Simulation summary

According to GW (G₀W₀@PBEsol), magnesium hafnate (MgHfO₃) in P4mm, no. 99 has a computed band gap of 3.52 eV. According to WC, wurtzite silicon carbide (under uniaxial strain of -2.25% in the [112̄0] direction) has a computed band gap of 1.91 eV. When unstrained SiC (2H, P63mc) is measured, the band gap is 3.2 eV. At the HSE06 level, HfSi5Ge6 in Cm shows a computed band gap of 0.20 eV. At the PBE+SOC level, wurtzite zinc(II) selenide in P6₃mc, no. 186 shows a computed band gap of 1.27 eV. Measurements on ZnSe (P63mc) find a band gap of 2.83 eV (wurtzite, 300 K, direct). According to PBE+D3(BJ), trigonal selenium in P3₂21, no. 154 (-1% (112̄0) biaxial strain) has a computed band gap of 0.51 eV. When unstrained Se (P3121) is measured, the band gap is 1.8 eV (0 K). According to vdW-DF-cx, NbSeTe in P6₃mc, no. 186 (constrained to the MoSeTe lattice) has a computed band gap of 0.00 eV. At the PBEsol level, Nb₂WMo in Pmm2, no. 25 (+2% (001) biaxial strain) shows a computed band gap of 0.00 eV. At the LDA level, Sb₄Se₃S₃ in Pmn2₁, no. 31 (-1.6% (010) biaxial strain) (remark: doubtful: the k-points may have missed a band edge, or a crossing of bands) shows a computed band gap of 0.78 eV. When Sb4Se3S3 (alloy, Pnma) is measured, the band gap is 1.33 eV (nanostructure, optical absorption). According to revPBE, a sheet of LiSe4Br has a computed band gap of 0.00 eV. According to PBE, RuH3 in R-3c (at 4 GPa) has a computed band gap of 0.00 eV. According to r2SCAN, MnAl in Pm-3m (remark: not the ground state) has a computed band gap of 0.00 eV. According to vdW-DF-C09, ruthenium(VIII) oxide (RuO₄) in C2/c, no. 15 (external pressure of 6 GPa) has a computed band gap of 1.82 eV. At the HSE06@PBE level, Mg₂PbZrO₆ in Fm3̄m, no. 225 shows a computed band gap of 2.12 eV. According to PBEsol, HfVN₂ in P6̄, no. 174 has a computed band gap of 0.00 eV. According to PBE, Pd₃Nb₂S₈ in Pbam, no. 55 (-2.25% (001) biaxial strain) has a computed band gap of 0.56 eV. According to r2SCAN, Cd4ZnO5 in I4/m has a computed band gap of 0.18 eV. As measured, Cd0.8Zn0.2O (alloy, Fm-3m) has an optical gap of 2.52 eV (film, Optical gap). At the r2SCAN level, NaSrLaTeO6 in F-43m shows a computed band gap of 3.82 eV. At the PBEsol level, PdAgCuBi in P3m1 (on the lattice of PdAgCuIn) shows a computed band gap of 0.00 eV. At the LDA level, InScO₃ in R3c, no. 161 shows a computed band gap of 2.80 eV. At the LDA (VWN) level, Mg₃PbF₈ in Cmmm, no. 65 shows a computed band gap of 3.64 eV. According to PBE, zirconium monosilicide (ZrSi) in P6₃/mmc, no. 194 (-0.8% (0001) biaxial strain) has a computed band gap of 0.00 eV. When unstrained ZrSi (phase not stated) is measured, the band gap is 0 eV (metallic, no gap). According to HSE06+D3(BJ), MgZnSi₂O₆ in C2/c, no. 15 (+1.5% [100]/[010] shear strain) (remark: doubtful: the cell may not be fully relaxed) has a computed band gap of 5.97 eV. According to GW (G₀W₀@PBE), rock-salt RbBr in Fm-3m has a computed band gap of 6.78 eV. In the lab, it shows a band gap of 7.4 eV (rocksalt). According to HSE06@PBE, Bi₂Se₂ICl in Pmn2₁, no. 31 has a computed band gap of 2.16 eV. At the PBEsol level, AuCrO2 in C2/m shows a computed band gap of 0.53 eV. According to PBE0, Mg4ZnCdO6 in Pm (-1% biaxial strain in the (001) plane) has a computed band gap of 4.94 eV. At the PBE level, SnIn in P4/mmm, no. 123 shows a computed band gap of 0.00 eV. In experiments on SnIn (phase not stated), the band gap is 0 eV (a metal, no gap). At the GW (G₀W₀@PBE) level, BaAl₂HfO₆ in P4/mmm, no. 123 shows a computed band gap of 3.46 eV. According to HSE06@PBE, SiGe in Cm, no. 8 has a computed band gap of 1.02 eV. When Si0.5Ge0.5 (alloy, amorphous) is measured, the optical gap is 1.45 eV (film, hydrogenated a-Si,Ge:H, about 50 at.% Ge, glow discharge, Tauc plot). According to PBEsol, Pt₅ZnSi in P4/mmm, no. 123 has a computed band gap of 0.00 eV. At the GW (G₀W₀@PBE) level, hawleyite (cadmium(II) sulfide) shows a computed band gap of 2.02 eV. In experiments on it, the band gap is 2.4 eV (sphalerite). At the PBE level, metallic lead (Pb) in Fd3̄m, no. 227 (external pressure of 1.5 GPa) shows a computed band gap of 0.00 eV. Measurements on Pb (Fm-3m) at ambient pressure find a band gap of 0 eV (a metal, no gap).